r2SCAN predicts that V3SbO10 (space group P1) has a volume of 10.6 Å^3/atom.
r2SCAN gives tetragonal Lu$_2$CN (space group P4/mmm, no. 123) a volume of 13.8 Å^3/atom.
r2SCAN gives rhombohedral La$_3$Cu$_3$BiSb$_3$ (space group R3c, no. 161) a volume of 24.5 Å^3/atom.
HSE06 predicts that orthorhombic Ga$_2$AlN$_3$ (space group Imm2, no. 44) has a volume of 11.0 Å^3/atom.
r2SCAN+rVV10 gives tetragonal Li$_2$ZnSnTe$_4$ (space group I$\bar{4}$, no. 82) a volume of 30.9 Å^3/atom.
r2SCAN+D4 predicts that hexagonal niobium(IV) telluride (NbTe$_2$) (space group P6$_3$/mmc, no. 194) has a volume of 28.1 Å^3/atom. When NbTe2 (C2/m) is measured, the volume is 26.20 Å³/atom (diffraction).
r2SCAN+rVV10 predicts that AlAs (space group Pbam) has a volume of 23.1 Å^3/atom. In experiments on AlAs (F-43m), the volume is 22.67 Å³/atom (diffraction).
r2SCAN gives cubic CoCu$_7$Ga$_8$Al$_8$ (space group F$\bar{4}$3m, no. 216) a volume of 15.5 Å^3/atom.
r2SCAN gives orthorhombic FeGa$_3$N$_4$ (space group Pmm2, no. 25) a volume of 11.4 Å^3/atom.
r2SCAN predicts that monoclinic Tl$_2$CuCdScTe$_4$ (space group C2/m, no. 12) has a volume of 30.6 Å^3/atom.
r2SCAN predicts that hexagonal Ho$_5$CuBi$_3$ (space group P6$_3$/mcm, no. 193) has a volume of 26.0 Å^3/atom.
r2SCAN+rVV10 gives tetragonal Li$_2$PbSiTe$_4$ (space group I$\bar{4}$2m, no. 121) a volume of 28.9 Å^3/atom.
r2SCAN predicts that monoclinic titania (TiO$_2$) (space group C2/m, no. 12) has a volume of 13.0 Å^3/atom. When TiO2 (P42/mnm) is measured, the volume is 10.41 Å³/atom (diffraction).
r2SCAN+rVV10 gives ZrIn2 (space group I41/amd) a volume of 21.9 Å^3/atom.
r2SCAN predicts that monoclinic bismuth monophosphide (BiP) (space group C2/m, no. 12) has a volume of 30.1 Å^3/atom.
r2SCAN gives triclinic yttrium zirconate (Y$_2$Zr$_2$O$_7$) (space group P$\bar{1}$, no. 2) a volume of 13.3 Å^3/atom.